{"formula": "Ag4HgGe2S7", "sg": "Cc, #9", "experimental value": "volume = 22.32 Å³/atom (diffraction)", "xc": "PBEsol", "mean atomic volume [Å³ per atom]": 21.9}
{"formula": "GdAgOTe", "sg": "P4/nmm, #129", "xc": "MACE-MPA-0 (machine-learned potential)", "Hill-averaged shear modulus GH [GPa]": 28.05, "VRH-averaged elastic modulus E [GPa]": 72.94, "second-order elastic constant C11 [GPa]": 107.6, "second-order elastic constant C12 [GPa]": 54.63, "second-order elastic constant C13 [GPa]": 38.68, "second-order elastic constant C33 [GPa]": 79.95}
{"formula": "TiVB2", "sg": "Amm2", "xc": "WC", "N(E) within ~0.2 eV of EF [states/eV per atom]": 0.476, "average vF [10⁵ m/s]": 3.609}
{"formula": "Co3Cu2AgSb6", "sg": "R-3, #148", "xc": "r2SCAN", "N(E) within ~0.4 eV of EF [states/eV per atom]": 0.591}
{"formula": "Mg2ZnO3", "sg": "P-3m1", "xc": "MACE-MPA-0 (machine-learned potential)", "mean atomic volume [Å³ per atom]": 9.8}
{"formula": "MgZrS2", "sg": "P6_3/mmc, #194", "xc": "SOGGA11", "E_form [eV/atom]": -1.55}
{"formula": "IrCu2Al4", "sg": "Cmmm, #65", "xc": "PET-OMAD-S (machine-learned potential)", "mean atomic volume [Å³ per atom]": 14.3}
{"formula": "Hf2Ti4PtSb", "sg": "Pm, #6", "xc": "SG4", "mean atomic volume [Å³ per atom]": 17.5}
{"formula": "TiGeO4", "sg": "Cmmm, #65", "case": "lattice fixed to that of SnGeO4", "xc": "SevenNet-0 (machine-learned potential)", "bulk modulus [GPa]": 138}
{"formula": "CaNi2Sb2O4Se2", "sg": "I4/mmm", "case": "+2.4% uniaxial strain along [110]", "xc": "r2SCAN+rVV10", "mean transverse strain ε_trans [%]": -0.586}
{"formula": "Zr2TiWSi4", "sg": "Pm, #6", "case": "biaxial ε∥ = +2.25%, (001) plane", "xc": "PET-OMat-S (machine-learned potential)", "strain energy [meV atom⁻¹]": 14.49, "direction-averaged in-plane stress σip (positive for tension) [GPa]": 5.920}
{"formula": "BaGe3O4", "sg": "P-62c, #190", "case": "(10-10) in-plane biaxial strain of +2.4%, no out-of-plane cell relaxation", "xc": "PBEsol", "effective mass of electrons [m0]": 0.45}